{"compound": "HgBa₂Ca₂Pd₃O₈", "space_group": "No. 123", "system": "at the lattice parameters of HgBa₂Ca₂Cu₃O₈", "method": "PBEsol", "remark": "doubtful", "density of states within about 0.4 eV of the Fermi level [states/eV per atom]": 0.239}
{"compound": "B1 BaSe", "method": "PBE", "lattice constant a [Å]": 6.671, "density [g/cm³]": 4.839, "mean distance to the nearest neighbour [Å]": 3.336, "shortest distance from Se to its first shell of neighbours [Å]": 3.336, "longest distance from Se to its first shell of neighbours [Å]": 3.336, "experiment": "a = 6.62 Å (rock-salt), density 5.02 g/cm³ (cubic, 298 K)"}
{"compound": "Ti₃Se₂O₄", "space_group": "No. 5", "system": "ε_biax = +3% in the (001) plane", "method": "LAK", "theoretical smallest direct gap [eV]": 1.740}
{"compound": "α-quartz SiO₂", "system": "+2% [0001] uniaxial strain, lateral dimensions fixed", "method": "HSE06@PBE", "theoretical smallest direct gap [eV]": 7.907, "experiment": "unstrained SiO2 (P42/mnm): optical gap 8.75 eV (single crystal, 290 K, optical absorption threshold)"}